Calculated properties

compound & space group & system & functional & remark & result & experiment \\
\hline
Al3BN4 & Pm & - & PET-OMAD-S (machine-learned potential) & - & ΔH$_f$ -1.26 eV/atom & - \\
InAlO3 & R3c & +0.5% biaxial strain in the (10-10) plane & DFT-PBE & doubtful & hole effective mass (harmonic mean over directions) 2.575 mₑ & - \\
monoclinic ordered MgS$_{0.75}$Te$_{0.25}$ & Pm & +0.75% [010] uniaxial strain & PW91 & - & electron effective mass m* 0.23 mₑ & - \\
GeInGaSe4 & I-4m2, no. 119 & - & PET-OMat-S (machine-learned potential) & - & ΔH$_f$ -0.28 eV/atom & - \\
CuCoAl2 & P4/mmm & - & revPBE & - & mean atomic volume 12.7 Å3/atom & - \\
monoclinic Sb$_2$AsPO$_{10}$ & C2 & +0.75% [001] uniaxial strain & PET-OMAD-S (machine-learned potential) & - & mean atomic volume 13.2 Å3/atom & - \\
orthorhombic ZnSb & - & - & DFT-PBE & - & mean atomic volume 25.6 Å3/atom & volume 24.41 Å³/atom (diffraction) \\
trigonal Ta$_5$VC$_6$ & P$\bar{3}$m1 & - & DFT-PBE & - & ΔH$_f$ -0.61 eV/atom & - \\
MoWCo4 & P-6m2 & - & DFT-PBEsol & - & mean atomic volume 11.6 Å3/atom & - \\
monoclinic MnFePd$_3$Co$_3$ & P2/m & (010) biaxial strain, ε = +3% & PET-OMat-S (machine-learned potential) & - & mean atomic volume 13.4 Å3/atom & - \\
orthorhombic TaTiSi$_2$ & Cmmm & - & RPBE & - & lowest zone-center optical phonon frequency (negative if imaginary) -38.54 cm^-1 & - \\
orthorhombic GeF$_2$ & Pnma & (001) biaxial strain, ε = +0.75% & DFT (LDA) & - & electron effective mass m* 1.04 mₑ & - \\
cubic Cs$_2$CuInI$_6$ & Fm$\bar{3}$m & at 1 GPa & DFT (r2SCAN) & - & lowest zone-center optical phonon frequency (negative if imaginary) -55.29 cm^-1 & - \\
trigonal TaMoSSe$_3$ & P3m1 & - & DFT-PBE & - & mean density of states in a window of roughly ±0.2 eV centred on E$_F$ 0.435 states/eV per atom & - \\
orthorhombic TiHf$_2$NbO$_8$ & Pmmm & - & DFT (r2SCAN) & doubtful: it includes the strain energy of another functional's geometry & ΔH$_f$ -3.43 eV/atom & - \\
VW2N3 & Amm2 & +6.75% shear strain between [010] and [100] & DFT (r2SCAN) & - & average nearest-neighbor distance 2.095 Å; shortest center-to-vertex distance in the N coordination polyhedron 2.076 Å; longest N–X distance (X = first-shell neighbor) 2.234 Å & - \\
trigonal Au$_2$ScGaS$_4$ & P$\bar{3}$m1 & - & r2SCAN+D3(BJ) & - & bulk modulus B 78 GPa & - \\
orthorhombic RuCo$_3$Si$_8$ & Cmmm & at 5 GPa & DFT-PBE & - & a-axis length 7.552 Å; unit cell dimension b 11.02 Å; unit-cell parameter c 3.764 Å; calculated density 5.330 g cm⁻³; average nearest-neighbor distance 2.304 Å; shortest center-to-vertex distance in the Co coordination polyhedron 2.265 Å & - \\
sudburyite (PdSb) & P6$_3$/mmc & at 4 GPa & DFT-PBE & - & mean atomic volume 20.4 Å3/atom & PdSb (P63/mmc) at ambient pressure: volume 20.10 Å³/atom (diffraction) \\
Pb2FeTaO6 & P4/mmm & +1.6% biaxial strain in the (001) plane & DFT (r2SCAN) & not the ground state & calculated electronic band gap 0.00 eV & - \\
ordered HfNCl$_{0.5}$Br$_{0.5}$ & - & 2D slab & HSE06@PBE & doubtful & ionization energy 7.05 eV & - \\
InTe & - & sheet & SCAN & - & calculated min. direct gap 1.618 eV & - \\
tetragonal GeSb$_2$S$_4$ & I$\bar{4}$m2 & - & DFT (r2SCAN) & - & ΔH$_f$ -0.15 eV/atom & - \\
trigonal ordered FeZn$_{0.5}$Hg$_{0.5}$Sb$_2$ & P$\bar{3}$m1 & - & MACE-MPA-0 (machine-learned potential) & - & ΔH$_f$ 0.08 eV/atom & - \\